Simulation summary

* Sb2Se2Te, Si substituting for Sb (next to 6 Se) in a sheet, under -1.6% of biaxial strain in its plane, 25% Si: PBEsol calculated maximum bandgap in the neighbourhood of the Fermi energy 0.313 eV, calculated occupied-unoccupied gap 0.000 eV
* pyrargyrite (Ag3SbS3) (R3c), As substituting for Sb, 1 in 6: PBE calculated maximum bandgap in the neighbourhood of the Fermi energy 0.985 eV, calculated occupied-unoccupied gap 0.985 eV; vs experiment: undoped Ag3SbS3 (pyrargyrite, R3c): optical gap = 1.93 eV (single crystal, 300 K, synthetic crystal, absorption edge)
* W3S4Se2 (Cm), neutral tungsten vacancy (next to 5 S and 1 Se), 27-atom cell: r²SCAN0 calculated maximum bandgap in the neighbourhood of the Fermi energy 0.671 eV, calculated occupied-unoccupied gap 0.000 eV
* ZnCd3Te4 (P-43m), neutral cadmium antisite on the zinc site, 32-atom cell: PBE+D3(BJ) calculated maximum bandgap in the neighbourhood of the Fermi energy 0.998 eV, calculated occupied-unoccupied gap 0.998 eV
* In3Al2P2As3 (Cm): PBEsol calculated maximum bandgap in the neighbourhood of the Fermi energy 0.814 eV, calculated occupied-unoccupied gap 0.814 eV
* HfZrO4 (P-4m2): r2SCAN calculated maximum bandgap in the neighbourhood of the Fermi energy 4.840 eV, calculated occupied-unoccupied gap 4.840 eV
* Ti3NiO6 (R3): optB88-vdW calculated maximum bandgap in the neighbourhood of the Fermi energy 0.309 eV, calculated occupied-unoccupied gap 0.091 eV
* HfSiO4 (I-4m2), under +1% of biaxial strain in the (001) plane (on the ordered crystal's own axes): PBE0@PBE calculated maximum bandgap in the neighbourhood of the Fermi energy 7.118 eV, calculated occupied-unoccupied gap 7.118 eV; vs experiment: unstrained HfSiO4 (amorphous): band gap = 6.0 eV
* rock-salt MgSe, neutral copper in an interstitial position, 54-atom cell: LDA calculated maximum bandgap in the neighbourhood of the Fermi energy 1.721 eV, calculated occupied-unoccupied gap 0.000 eV; vs experiment: undoped MgSe (zincblende, F-43m): band gap = 4.0 eV
* Mo2S3Se (P3m1), chlorine on the selenium site, 1 in 4: LDA (VWN) calculated maximum bandgap in the neighbourhood of the Fermi energy 0.502 eV, calculated occupied-unoccupied gap 0.000 eV; vs experiment: Mo2S3Se (alloy, P63/mmc): optical gap = 1.79 eV (1 layer, photoluminescence)
* AlN (Fm-3m): HSE06 calculated maximum bandgap in the neighbourhood of the Fermi energy 5.796 eV, calculated occupied-unoccupied gap 5.796 eV; vs experiment: AlN (hexagonal, P63mc): band gap = 6.0 eV
* SrAu2O4 (I41/a): optB88-vdW calculated maximum bandgap in the neighbourhood of the Fermi energy 1.654 eV, calculated occupied-unoccupied gap 1.654 eV